Simulation summary

1. Cs7Li5As28 (Fd-3m): HSE06 volume 41.5 Å³/atom
2. Sn5AuGe (P1, triclinic), without spin polarization: r²SCAN formation energy -0.01 eV/atom
3. NbMg2N3 (Imm2, orthorhombic): r²SCAN formation energy -1.22 eV/atom
4. VCuLi2O4 (Pc, monoclinic): r²SCAN+U density 3.70 g/cm³, energy above competing phases 23 meV/atom
5. Ga4LiGeSb3 (P-42m, tetragonal): r²SCAN+D4 density 5.41 g/cm³
6. Fe4YCaSi4 (P4/mmm, tetragonal): PBEsol density 5.26 g/cm³, energy above competing phases 24 meV/atom, states at Fermi level 0.91 per eV per atom
7. SrSiF6 (R-3, rhombohedral): PBE0 net magnetic moment 0.00 μB/atom
8. Be2AsN3 (Cmc2_1, orthorhombic): diffusion Monte Carlo on cohesion (with LDA's fixed nodes) cohesive energy by diffusion Monte Carlo 4.78 eV per atom
9. AlCo4La2 (P-6m2, hexagonal): r²SCAN (remark: the magnetic order is undecided) largest atomic moment 1.92 μB, magnetisation 0.00 T, size of the spin polarisation at Fermi level 0.00 %, lead of parallel spins over the best other order -1 meV per magnetic atom
10. Co3Se4 (P-31m, trigonal), double counting: fixed, bands: r2scan, kelvin: 600: r²SCAN+DMFT at 600 K with a fixed double counting magnetic ions' share of the states at the poorer edge of the gap by DMFT, taken as 0 if there is no gap or a wide band sets it 0.00 %
11. rhombohedral CsGeBr3 (R3m, rhombohedral): r²SCAN+rVV10 density 4.24 g/cm³, energy above competing phases -28 meV/atom, cohesive energy 3.10 eV/atom
12. RbHg2Cd2As3 (Pmmm), (012) surface: r²SCAN+rVV10 surface energy 0.32 J/m2
13. PdNiBa2O5 (P2_1/c, monoclinic): r²SCAN+U formation energy -1.87 eV/atom
14. MnHoPS (P4/nmm, tetragonal): r²SCAN+rVV10 volume 21.2 Å³/atom
15. Rb4NaGeO3(NH)(NH2) (P-1): r²SCAN net magnetic moment 0.00 μB/atom
16. Zr2LiN3 (P-3m1, trigonal): HSE06 formation energy -1.55 eV/atom
17. Mn5SiO12 (Cmmm, orthorhombic): r²SCAN+U bulk modulus 260 GPa
18. CrMoO3 (R3c), start: HSE06: DFT (HSE06) band gap of the HSE06 run from which G0W0 starts 2.10 eV
19. FeKO2 (R3, rhombohedral): r²SCAN largest atomic moment 3.55 μB, magnetisation 0.00 T, lead of parallel spins over the best other order -366 meV per magnetic atom; vs observed: FeKO2 (Pbca): ordered moment 3.91 μB (for Fe, neutron powder diffraction)
20. SnCo3Si (P4/nmm, tetragonal): r²SCAN (remark: the magnetic order is undecided) net magnetic moment 0.84 μB/atom
21. SiTe3 (P2_1/c, monoclinic): r²SCAN+rVV10 net magnetic moment 0.00 μB/atom
22. V5MnN3H (Cm, monoclinic): r²SCAN density 6.18 g/cm³, cohesive energy 5.19 eV/atom, states at Fermi level 0.561 per eV per atom
23. FeBSe3 (Pnnm): r²SCAN+rVV10 formation energy -0.14 eV/atom
24. Ge3N4 (Fddd, orthorhombic): HSE06 computed least direct gap 3.26 eV, computed band gap with spin-orbit coupling 3.26 eV
25. W2O3 (R-3c): r²SCAN shear modulus 192.7 GPa, Young's modulus 481 GPa
26. chalcopyrite MgSiAs2, light: lamp, lifetime: 1, gap: HSE06, bands: semilocal: AMSET (on r²SCAN's bands) mobility of electrons in the cell 383.5 cm²/(V s), mobility of holes in the cell 305.0 cm²/(V s)
27. Al8Fe7 (P4/mmm, tetragonal): r²SCAN bulk modulus 105 GPa
28. FeTe2 (Pa-3, cubic), double counting: fixed, bands: pbesol, kelvin: 600: PBEsol+DMFT at 600 K with a fixed double counting, paramagnetic paramagnet's gap by DMFT 0.0 eV, mass enhancement by DMFT 4.39, electronic heat capacity coefficient γ by DMFT, per formula unit 36.8 mJ/(mol K²), paramagnet's largest lasting local moment along one axis by DMFT 1.81 μB, largest instantaneous local moment along one axis by DMFT 2.29 μB; vs observed: FeTe2 (marcasite, Pnnm): band gap 0.92 eV (polycrystal, thermal gap, from data above 600 K)
29. Bi4Ag4Sr3Ba (C2/m, monoclinic), (101) slab: r²SCAN+rVV10 work function 3.56 eV
30. AlAg3P2 (P1, triclinic): r²SCAN+rVV10 net magnetic moment 0.00 μB/atom
31. BaGdO (P21/m): r²SCAN volume 35.0 Å³/atom
32. Cu2NiWS6 (P63/mmc): r²SCAN+rVV10 formation energy -0.36 eV/atom